First-principles data

tetragonal GeSc2Te4 (I-4) by PET-MAD-S 1.6 (machine-learned potential) => volume 37.6 Å³/atom
CaCu2Al, slab cut parallel to the (11-20) plane, about 10 Å thick, with Sn for the outermost Al by r²SCAN => work function 4.04 eV
tetragonal PtNi2CuAl4 (P4mm) by r2SCAN+rVV10 => formation energy -0.64 eV/atom
tetragonal Hf3Fe2Ni (P4/mmm) by HSE => density of states within about 0.4 eV of the Fermi level 0.504 states/eV per atom
tetragonal BaLa2ZnO5 (I4/mcm), Sr substituting for Ba, 1 in 4 by GW (G0W0 from PBEsol) => computed widest gap near the Fermi level 4.955 eV, computed gap between filled and empty levels 4.955 eV [measured: BaLa2ZnO5 (I4/mcm): optical gap = 4.7 eV (roughly, from a Tauc plot for an indirect gap, at an unstated temperature, by diffuse reflectance, on a powder)]
hexagonal Ti4BiN2S (11-20) (P-6m2), 8.0 Å film by GGA-PBEsol => density of states within about 0.2 eV of the Fermi level 0.661 states/eV per atom
triclinic Sr2Pt2Sn (P-1), Zr substituting for Sr, 1 in 12 by r²SCAN => lattice constant a 5.903 Å, lattice constant b 5.835 Å, lattice constant c 8.411 Å, mean distance from the doped site to its 15 nearest neighbours 3.407 Å, change in volume per atom -2.212 %
B1 PbS, Ni substituting for Pb, 1 in 16 by HSE => substitution energy 0.50 eV
orthorhombic LaIrAl2 (001) (Cmcm), 7.3 Å film by vdW-DF-C09 => density of states within about 0.2 eV of the Fermi level 0.660 states/eV per atom
monoclinic ordered Mg0.5Zn0.5Te (Pm) by MN12-SX => computed band gap 2.48 eV
rhombohedral CaBi2ZrO6 (R3), neutral missing Bi atom (site 1 of 2), 30-atom cell by HSE => mean outward shift of the defect site's first shell of neighbours 0.321 Å, largest shift of a host atom 0.745 Å
cubic MnCo2Ge (Fm-3m), Ir substituting for Mn, 1 in 8 by r²SCAN => density of states within about 0.4 eV of the Fermi level 0.352 states/eV per atom, spin polarisation near the Fermi level 38.01 %, net spin moment of the cell 41.92 μB, largest spin moment on one atom 3.373 μB
orthorhombic CaBiO2I (Cmcm) by SevenNet-l3i5 (machine-learned potential) => lowest optical phonon at the zone centre (negative if imaginary) 40.84 cm⁻¹
hexagonal ZrRh3Ge2 (10-10) (P63/mmc), 3.7 Å film by vdW-DF3-opt1 => work function 4.75 eV
monoclinic Y3Sc2GaN6 (Cm), P substituting for N (next to 2 Ga, 3 Sc and 1 Y), 1 in 18 by r²SCAN => substitution energy 0.50 eV
orthorhombic Ca2Ni2GaC (100) (Immm), 4.0 Å film by GGA-PBEsol => surface energy 1.35 J/m2
hexagonal MnFeAs (P-62m) by GGA-PBEsol => density of states within about 0.2 eV of the Fermi level 0.552 states/eV per atom, spin polarisation near the Fermi level -65.20 %, largest spin moment on one atom 2.962 μB [measured: MnFeAs (tetragonal, P4/nmm): ordered moment = 3.6 μB (for Mn, 290 K)]
IrPt2B2 (C2/m), (100) surface, 12.1 Å film by vdW-DF => computed band gap 0.00 eV
monoclinic Be3Se2S (C2/m) by HSE06+D3 => bulk modulus 33 GPa
rhombohedral NaLi4NBr2 (R-3m), neutral missing Li atom (6-fold site), 32-atom cell by HSE => computed widest gap near the Fermi level 1.903 eV, computed gap between filled and empty levels 0.000 eV, net spin moment of the cell 1 μB, largest spin moment on one atom 0.410 μB
orthorhombic Cs2IrOCl5 (001) (Cmcm), 4.3 Å film by SevenNet-0 (machine-learned potential) => surface energy 0.07 J/m2
monoclinic Ru3Pd2Ni3Ge8 (Pm) by r2SCAN+rVV10 => density of states within about 0.4 eV of the Fermi level 0.281 states/eV per atom
orthorhombic CaIrIn4 (001) (Pmma), 7.4 Å film by PET-MAD-S 1.6 (machine-learned potential) => surface energy 0.88 J/m2
orthorhombic Ca2MgO3 (Immm) by r2SCAN+D3(BJ) => volume 12.2 Å³/atom